Simulation summary

At the rigid-ion Morse (force field) level, Sr<sub>2</sub>ZrSnO<sub>6</sub> in Amm2, no. 38 (at 2 GPa) shows a V/N of 13.8 Å^3/atom. According to r2SCANh, ScInSiGeO<sub>7</sub> in P1, no. 1 (-2.4% biaxial strain in the (001) plane) has a calculated band gap of 5.00 eV. According to optB88-vdW, NbAg in P4/mmm, no. 123 has a DOS near E<sub>F</sub> (about ±0.2 eV) of 0.936 states/eV per atom and a ⟨v<sub>F</sub>⟩ of 5.466 10⁵ m/s. According to GW (G₀W₀@PBE), YInAlN<sub>3</sub> in P3m1, no. 156 (-3% biaxial strain in the (0001) plane, other dimensions held) has a calculated minimum vertical band gap of 2.459 eV. At the DFT-PBE level, Li<sub>2</sub>InFeO<sub>4</sub> in F222, no. 22 shows an electron band mass of 6.78 m_e. According to PBE+D3(BJ), Mg2Pb in Fm-3m (at 6 GPa) has a calculated band gap of 0.00 eV. According to HSE06@PBE, Pb<sub>2</sub>SbNbO<sub>6</sub> in Amm2, no. 38 (+2.4% biaxial strain in the (001) plane, other dimensions held) has a calculated minimum vertical band gap of 1.721 eV. At the r2SCAN+rVV10 level, Mo3C in Cmcm (at 6 GPa) shows a DOS near E<sub>F</sub> (about ±0.2 eV) of 0.584 states/eV per atom. At the DFT-PBEsol level, Ga<sub>3</sub>Al<sub>3</sub>N<sub>4</sub>P<sub>2</sub> in Cm, no. 8 (remark: doubtful) shows a DOS near E<sub>F</sub> (about ±0.4 eV) of 0.035 states/eV per atom. According to SevenNet-l3i5+D3(BJ) (machine-learned potential), Li2BiCl5 in I4/m has a V/N of 23.9 Å^3/atom. At the MACE-MPA-0 (machine-learned potential) level, ZrHf4N5 in R-3m shows a bulk modulus of 271 GPa. At the DFT-PBE level, C54 TiSi2 in Fddd shows a V/N of 14.2 Å^3/atom. Measurements on it find a volume of 14.14 Å³/atom (diffraction). According to MACE-MPA-0+D3(BJ) (machine-learned potential), NaBiZr2O6 in P4mm has a formation energy of -2.71 eV per atom. According to r2SCAN+D3(BJ)-ATM, MgLa<sub>6</sub>Al in P4/mmm, no. 123 (remark: without LO-TO splitting) has a highest Γ-point phonon frequency of 188 cm-1. At the DFT-PBEsol level, Fe3Co4Pt in Cmmm (-2.4% uniaxial strain along [001]) shows a d<sub>max</sub> from Pt to its first coordination shell of 2.639 Å and a mean transverse strain ε<sub>trans</sub> of 1.046 %. At the DFT-PBE level, ilmenite-type LiNbO3 in R-3 shows a formation energy of -2.56 eV per atom. Experimentally, LiNbO3 (R3c) has a formation enthalpy of -1338 kJ/mol.